Compound, Symmetry, Case, Theory, Remark, top zone-centre optical mode [cm⁻¹], experiment
NiMo2, No. 140, lattice fixed to that of Ta2Ni, PET-OMat-S (machine-learned potential), without LO-TO splitting, 300, -
Ca2SrN2, No. 164, -, r²SCAN, without LO-TO splitting, 407, -
GaInSc4N6, No. 10, -, PBEsol, without LO-TO splitting, 650, -
Zn3Hg2S2Te3, No. 160, "(10-10) biaxial strain, ε = -0.5%", Stillinger-Weber (force field), without LO-TO splitting, 404, -
Zn3Cd3S2Se4, No. 156, +1.6% [1-100] uniaxial strain, PET-OMat-S (machine-learned potential), without LO-TO splitting, 299, -
PO2, No. 204, -, r²SCAN+D3(BJ), doubtful; without LO-TO splitting, 1461, -
Ca2Li2PAs, No. 187, -, MACE-MPA-0 (machine-learned potential), without LO-TO splitting, 405, -
Ga2PdPtTi2, No. 187, -, HSE06, without LO-TO splitting, 287, -
δ-Ni2Al3, No. 164, -3% [11-20] uniaxial strain, MACE-MPA-0 (machine-learned potential), without LO-TO splitting, 374, -
SnSr2F8, No. 12, -, PBEsol, without LO-TO splitting, 595, -
AuTa4C2S, No. 187, -, PBEsol, without LO-TO splitting, 688, -
Li2O, No. 225, "(110) biaxial strain, ε = +0.8%", r²SCAN+D3(BJ)-ATM, without LO-TO splitting, 554, "unstrained Li2O (antifluorite, Fm-3m): highest zone-centre phonon = 520 cm⁻¹ (powder, Raman spectroscopy)"
Ba3Hf2PbO9, P-3m1, -, SevenNet-0 (machine-learned potential), without LO-TO splitting, 730, -
SbS, No. 164, -, r²SCAN+D3(BJ), without LO-TO splitting, 279, -
WYbO4, No. 65, -, r²SCAN, without LO-TO splitting, 791, -
KICl2, No. 166, -, r²SCAN, without LO-TO splitting, 259, -
CaB2TiO6, No. 167, lattice fixed to that of CaB2HfO6, HISS+SOC, without LO-TO splitting, 1233, -
TiNBr, R-3m, on the lattice of ZrNBr, HSE06+D3(BJ), without LO-TO splitting, 780, -
polar orthorhombic ZrO2, -, -, r²SCAN, without LO-TO splitting, 724, "ZrO2 (monoclinic, P21/c): highest zone-centre phonon = 757 cm⁻¹ (highest Raman-active mode, Raman spectroscopy)"
Ga2Ni2MgLa, No. 164, under 6 GPa, r²SCAN, without LO-TO splitting, 332, -
ZnIrLa, No. 187, -, PBEsol, without LO-TO splitting, 221, -
CuSrAs, No. 194, -, HSE06, without LO-TO splitting, 195, -
Cu2BeBrCl3, No. 8, "-2.4% biaxial strain parallel to (010), zero out-of-plane strain", GFN1-xTB (tight binding), without LO-TO splitting, 575, -
full-Heusler SnRu2Zr, -, "(001) biaxial strain, ε = -0.5%", r²SCAN, without LO-TO splitting, 218, -
Zn2STe, P-4m2, -, HSE06, without LO-TO splitting, 260, -
PtPd3Ge4, No. 6, -, PBEsol, without LO-TO splitting, 244, -
Au2SbCuIn2, No. 115, -, SevenNet-l3i5 (machine-learned potential), without LO-TO splitting, 128, -
TlTeS, No. 1, -, PBEsol, without LO-TO splitting, 311, -
InPd3Pt4, No. 139, -, PBEsol, without LO-TO splitting, 207, -
AgCuHgSnS4, I-4, -, PBEsol, without LO-TO splitting, 329, -
FeCo2Rh, I-4m2, at 4 GPa, SevenNet-l3i5 (machine-learned potential), without LO-TO splitting, 269, -
MgSnO3, R32, -, rigid-ion Morse (force field), without LO-TO splitting, 765, -